{"compound": "C16H2Br2F10N4", "space_group": "P-1", "system": "at 2 GPa", "method": "r2SCAN+D3(BJ)", "V/N [Å³/atom]": 11, "experimental value": "C16H2Br2F10N4 (P-1) at ambient pressure: volume 12.45 Å³/atom (100 K, diffraction)"}